Task: estimate the HSE06@PBE result for AgZn₂InSe₄ (I4̄2m).
Answer: calculated Eg (direct) 1.418 eV

Q: What does PBE give for ordered Hf₀.₇₅Zr₀.₂₅O₂ (P4̄2m) (+1.6% biaxial strain in the (001) plane)?
A: The E_strain is 9.518 meV atom⁻¹ and the average of the two in-plane principal stresses (tension taken as positive) is 8.426 GPa.

Q: What does RPBE give for InAu₂N (P4/mmm) (remark: doubtful)?
A: The second-order elastic constant C44 is 2.69 GPa and the ν_VRH is 0.418.

Task: estimate the PBEsol result for GaAlO3 (Cm).
Answer: hole eff. mass (directional harmonic avg.) 3.402 m₀

Task: estimate the bond-order (force field) result for ordered Cd₀.₅Zn₀.₅Te (R3m) (-2.25% biaxial strain in the (0001) plane, other dimensions held).
Answer: E_strain 8.850 meV atom⁻¹ and average of the two in-plane principal stresses (tension taken as positive) -2.225 GPa

Q: What does PBE give for MgHf₂Ti (Pmm2)?
A: The average DOS within approximately ±0.4 eV of the Fermi level is 1.144 states/eV per atom.

In experiments on Sb (Pm-3m), the volume is 31.55 Å³/atom (diffraction).
Task: estimate the LDA result for simple cubic Sb.
Answer: cell volume per atom 28.1 Å³ per atom

Q: What does PBEsol give for CoPtSn₄ (P4/mmm)?
A: The average DOS within approximately ±0.2 eV of the Fermi level is 0.348 states/eV per atom.